Simulation summary

[hybrid DFT (HSE06)] In3AlN3Sb (R3m, #160): average volume per atom = 18.0 Å³/atom
[DFT (LDA)] Hf4AlC2As (P-6m2, #187): enthalpy of formation = -0.90 eV per atom
[DFT (PBEsol)] La2CoNiSe6 (R-3, #148) (remark: without LO-TO splitting): highest phonon wavenumber at q = 0 (without LO–TO splitting) = 209 cm^-1
[DFT (PBEsol)] Y2Au2Te (P-6m2, #187): D(E) averaged from about 0.2 eV below to about 0.2 eV above E_F = 0.967 states/eV per atom, arithmetic mean of the Voigt and Reuss shear moduli = 12.92 GPa, Young's modulus (Voigt–Reuss–Hill average) = 36.67 GPa, second-order elastic constant C11 = 120.3 GPa, second-order elastic constant C12 = 99.17 GPa, second-order elastic constant C13 = 47.93 GPa
[DFT (PBEsol)] Cd4S3Se (Cm, #8): minimum optical phonon frequency ω_min at the Γ point (imaginary modes negative) = 37.21 cm^-1
[hybrid DFT (HSE06)] AlIn3N4 (P-43m, #215) (remark: without LO-TO splitting): highest phonon wavenumber at q = 0 (without LO–TO splitting) = 653 cm^-1
[AM05] W4TiC5 (Amm2, #38): D(E) averaged from about 0.2 eV below to about 0.2 eV above E_F = 0.552 states/eV per atom
[rVV10] Mo2SSe2Te (R3m, #160), +2.4% biaxial strain in the (0001) plane, other dimensions held: minimum optical phonon frequency ω_min at the Γ point (imaginary modes negative) = 23.53 cm^-1
[OFR2] Sr2Ni3P4 (P-4m2, #115), on the lattice of Ca2Ni3P4: calculated VBM–CBM gap = 0.00 eV
[DFT (LDA)] α-aluminium trifluoride (R-3c, #167): average volume per atom = 10.3 Å³/atom; vs experimental value: volume = 10.92 Å³/atom (diffraction)
[DFT (LDA)] SrCr2C2 (I4/mmm, #139): D(E) averaged from about 0.2 eV below to about 0.2 eV above E_F = 0.870 states/eV per atom, largest atomic spin magnetic moment = 0.006 μ_B
[RPA@r²SCAN] half-Heusler NaCdAs: enthalpy of formation = -0.43 eV per atom
[DFT (r2SCAN)] zircon-type scandium orthovanadate, at 4 GPa: minimum optical phonon frequency ω_min at the Γ point (imaginary modes negative) = 82.38 cm^-1
[DFT (r2SCAN)] CdHg2ZnTe3S (Pm, #6): avg. distance from Te to its 4 NNs = 2.780 Å, avg. distance from S to its 4 NNs = 2.583 Å
[BEEF-vdW] Mg2NiAg (Fm-3m): incompressibility = 71 GPa
[DFT (r2SCAN)] Sc3NbO (Pm-3m, #221): a = 4.426 Å, ρ = 4.669 g cm⁻³, nearest-neighbor distance averaged over all atoms = 2.396 Å